PET-OMat-S (machine-learned potential) predicts that SiGe [P-6m2] (+3.6% shear strain between [0001] and [11-20]) has an energy difference ΔE with respect to the unstrained lattice of 4.118 meV per atom and a shearing stress (τ) of 1.654 GPa.
Experiment gives SiS2 (I-42d) a volume of 21.34 Å³/atom (diffraction). DFT-LDA predicts that tetragonal SiS2 [P42/nmc] has a mean atomic volume of 19.8 Å^3/atom.
r2SCAN meta-GGA predicts that hexagonal RuTa3N4 [P-6m2] has a crystallographic density Dx of 13.51 g/cc, a mean NN distance of 2.170 Å, an a-axis length of 2.943 Å, a length of lattice vector c of 11.46 Å and an avg. NN distance at the Ru site (6 neighbors) of 2.334 Å.
DFT (PBEsol) gives monoclinic CdLi2SiSeSTe2 [Cm] (remark: doubtful) a me* of 0.26 m₀.